DFT results

1. Cd3HgZn2Te6 (Cm), +3% biaxial strain in the (100) plane: Stillinger-Weber (force field) mean atomic volume 32.8 Å^3/atom
2. BaSrCrTaO6 (F-43m), at 8 GPa: r2SCAN (remark: not the ground state) lowest q = 0 optical phonon frequency ν_opt (minus sign if imaginary) 82.01 cm^-1
3. Ti3S2Se4 (P3m1), -0.5% biaxial strain in the (0001) plane: HSE06+D3(BJ) mean atomic volume 19.3 Å^3/atom
4. Cd2GeO4 (cadmium orthogermanate) (C2/m): SevenNet-l3i5+D3(BJ) (machine-learned potential) mean atomic volume 12.0 Å^3/atom [measured: Cd2GeO4 (Pnma): volume 13.54 Å³/atom (diffraction)]
5. SrY2P (R-3m), on the lattice of CaY2P: PBEsol intrinsic resistivity at 300 K 62.8 μΩ-cm
6. wurtzite zinc telluride: PBEsol+D3(BJ) mean atomic volume 27.8 Å^3/atom [measured: volume 27.59 Å³/atom (diffraction)]
7. thortveitite-type In2Ge2O7 (C2/m): PBEsol (remark: without LO-TO splitting) highest-frequency Γ mode without LO–TO splitting 979 cm^-1
8. cubic strontium fluoride (Fm-3m): PET-OMAD-S (machine-learned potential) mean atomic volume 15.9 Å^3/atom [measured: volume 16.26 Å³/atom (diffraction)]
9. Fr2KH3 (I4/mmm): PBEsol theoretical minimum direct band gap 1.997 eV
10. Sc2Ru3Sn (Cmmm): PBEsol E_f -0.49 eV atom⁻¹
11. Na2SnMg2Te4 (C2/m): LDA theoretical minimum direct band gap 1.053 eV
12. Na2CdCl2Br2 (I4/mmm): HSE06 E_f -1.43 eV atom⁻¹
13. CeFeGe3 (I4mm), -1% uniaxial strain along [001]: HSE06 mean atomic volume 17.4 Å^3/atom
14. Li3Ti3Ir3Sn2Si (Imm2): AM05 E_f -0.74 eV atom⁻¹
15. Mg5Cd3C4 (P-43m): HSE06 E_f 0.53 eV atom⁻¹
16. Ca2AlGaTa2O10 (C2): r²SCAN+D3(BJ) CBM effective mass 0.96 m_0
17. MgGa2PbN4 (I-42m): LDA E_f -0.47 eV atom⁻¹
18. HgZnCd2Te4 (Pmm2): r2SCAN E_f -0.46 eV atom⁻¹
19. HfCuCd (P4/nmm): optPBE-vdW mean atomic volume 19.2 Å^3/atom
20. SrNiTeO6 (P312), +1.2% biaxial strain in the (0001) plane: SevenNet-0+D3(BJ) (machine-learned potential) energy relative to the unstrained structure 2.239 meV atom⁻¹, mean in-plane stress (negative in compression) 2.248 GPa
21. CsKH2S2 (Pm), +1% biaxial strain in the (100) plane: r2SCAN unit-cell edge length b 5.395 Å, lattice parameter c 7.078 Å, theoretical density 2.357 g/cm3, average nearest-neighbor distance 1.922 Å, shortest S–X distance (X in the first shell) 1.344 Å, largest S–ligand distance in the first coordination shell 1.345 Å
22. Rh2PdAl (P4/mmm): MS2 (remark: doubtful: it includes the strain energy of another functional's geometry) E_f -0.49 eV atom⁻¹
23. LuAlSi2 (P-3m1): SG4 (remark: doubtful) DOS near EF (about ±0.2 eV) 0.275 states/eV per atom
24. YCu3Ga2 (Cmmm): OFR2 mean atomic volume 15.2 Å^3/atom
25. KCaI3 (potassium calcium iodide) (Cmcm): PBEsol mean atomic volume 38.9 Å^3/atom
26. Ga4GeSb2Se (I-42m): SevenNet-0 (machine-learned potential) incompressibility 37 GPa
27. VSiC2 (R3m): r²SCAN+SOC E_f -0.04 eV atom⁻¹
28. LiLuTe2 (P3m1): vdW-DF-cx theoretical energy gap 1.20 eV
29. SrCaLa2Au (P4/mmm): PBEsol (remark: without LO-TO splitting) highest-frequency Γ mode without LO–TO splitting 212 cm^-1
30. Sc8Se7S5 (C2): rev-vdW-DF2 (remark: doubtful: it includes the strain energy of another functional's geometry) E_f -1.89 eV atom⁻¹
31. Sc2PtAg (P4/mmm): MACE-MPA-0 (machine-learned potential) mean atomic volume 19.1 Å^3/atom
32. Ag2TlInI4 (P2/m): PBEsol Voigt–Reuss–Hill shear modulus 7.76 GPa, VRH-averaged elastic modulus E 21.42 GPa, Poisson's ratio (Voigt–Reuss–Hill average) 0.380, longitudinal wave velocity of the polycrystalline aggregate 2.457 km s⁻¹, transverse sound velocity vt of the polycrystalline aggregate 1.080 km s⁻¹